Formula & Space group & Case & Method & Remark & Result & expt. \\
\hline
sodium palladium hydride Na$_{2}$PdH$_{6}$ & Fm$\bar{3}$m & - & PET-OMat-S (machine-learned potential) & - & K$_{0}$ 22 GPa & - \\
barium lead chloride BaPbCl$_{4}$ & P4/mmm & (101) surface plane, 12.2-Å-thick slab & optB88-vdW & - & E$_{vac}$ − E$_{VBM}$ 6.9 eV & - \\
iridium silicide Ir$_{2}$Si & Fm$\bar{3}$m & - & WC & - & near-Fermi-level density of states (DOS, window half-width ≈ 0.2 eV) 0.841 states/eV per atom; average Fermi velocity 6.384 10⁵ m/s & - \\
Sc-Hf-Zn compound ScHf$_{2}$Zn$_{3}$ & P4/mmm & - & PET-MAD-S 1.6 (machine-learned potential) & - & average volume per atom 18 A^3/atom & - \\
gallium tantalum oxide GaTaO$_{4}$ & Cmmm & O-site N (next to 1 Ga and 2 Ta), sublattice concentration 1/16 & HSE & - & calculated widest DOS gap near the Fermi level E$_{F}$ 2.531 eV; calculated HOMO-LUMO gap 2.531 eV; M$_{tot}$ per cell 1 Bohr magnetons; largest atomic spin magnetic moment 0.686 Bohr magnetons & undoped GaTaO4 (P2/c): band gap 4.61 eV (powder, diffuse reflectance) \\
In5AsSb4 & I-4 & (100) surface, 20.3 Å film & WC & - & electron affinity (EA) 3.7 eV & - \\
ordered BiSbSe$_{1.5}$Te$_{1.5}$ & - & Se-site S (3-fold site) in a sheet, sublattice concentration 1/6 & HISS & doubtful & E$_{vac}$ − E$_{VBM}$ 6.0 eV & - \\
Pb3Sn2Se2Te3 & C2/m & (100) surface, 6.4 Å film & HSE12 & - & electron affinity (EA) 4.1 eV & - \\
Ta-Os-Ru compound Ta$_{12}$OsRu$_{3}$ & I4/mmm & - & optB86b-vdW & - & ΔH$_{f}$ -0.3 eV/atom & - \\
Pt-Ni-Al compound PtNi$_{3}$Al$_{4}$ & I4/mmm & Al-site Sn, sublattice concentration 1/16 & r²SCAN & - & a 4.142 Å; c lattice constant 11.84 Å; average bond length at the dopant site (14 nearest neighbors) 2.771 Å; relative change in volume per atom 1.934 % & - \\
Ge$_{3}$Si$_{2}$C & P3m1 & neutral Si antisite on the Ge site (next to 1 C), 54-atom supercell, elemental reference states & HSE & doubtful: it includes the strain energy of another functional's geometry & formation energy -0.5 eV & - \\
PtSiS & - & (100)-oriented film, approx. thickness 9 Å, Te instead of the outermost S & r²SCAN & - & E$_{vac}$ − E$_{VBM}$ 5.1 eV & - \\
triclinic WCuO$_{4}$(100) slab & P$\bar{1}$ & 4.6-Å-thick slab & GGA-PBEsol & not the ground state & E$_{vac}$ − E$_{VBM}$ 5.6 eV & - \\
MoTiSe$_{3}$Te & P3m1 & neutral Te antisite on the Ti site, 24-atom supercell, elemental reference states & HSE06+D3(BJ) & doubtful: it includes the strain energy of another functional's geometry & formation energy 4.6 eV & - \\
high-pressure clinoenstatite (MgSiO$_{3}$) & - & Si-site Ge, sublattice concentration 1/12 & MS0 & doubtful: it includes the strain energy of another functional's geometry & ΔE$_{sub}$ 3.2 eV & - \\
ordered TiMoS$_{2.5}$Se$_{1.5}$ & P3m1 & neutral missing Mo atom (next to 3 S and 3 Se), 36-atom supercell, elemental reference states & r2SCAN+D3(BJ) & - & formation energy 6.0 eV & - \\
Co2Pt6Ni & Fmmm & neutral Pt vacancy (next to 3 Co, 1 Ni and 8 Pt), 27-atom cell, from the pure elements & r²SCAN & - & formation energy 1.5 eV & - \\
ordered Sc$_{0.75}$Ga$_{0.25}$N(010) slab & C2/m & 6.2-Å-thick slab & HSE & - & electron affinity (EA) 1.9 eV & - \\
Ba-Pt-Al compound BaPt$_{2}$Al$_{2}$ & P4/nmm & (100) surface plane, 6.6-Å-thick slab & r2SCAN+SOC & - & vacuum work function 3.4 eV & - \\
potassium vanadium nitride KVN$_{2}$ & I4$_{1}$/amd & - & GGA-PBEsol & - & calculated energy gap 0.6 eV & - \\
Ag$_{2}$NaPS$_{4}$ & I$\bar{4}$2m & neutral Ag antisite on the P site, 32-atom host supercell & r²SCAN & - & mean outward displacement of first-shell atoms from the defect site 0.284 Å; maximum displacement of a host atom from its unrelaxed position 0.703 Å & - \\
Nb-V-Au compound NbV$_{3}$Au$_{2}$ & Amm2 & - & PET-OMat-S (machine-learned potential) & - & ΔH$_{f}$ 0.0 eV/atom & - \\
Pd$_{8}$Si$_{2}$P(110) slab & C2/m & 7.7-Å-thick slab & r²SCAN & - & vacuum work function 4.5 eV & - \\
Fe-Al compound Fe$_{5}$Al$_{6}$ & Immm & (001) surface plane, 5.9-Å-thick slab & GGA-PBEsol & - & net magnetization 0.5 μB/atom & - \\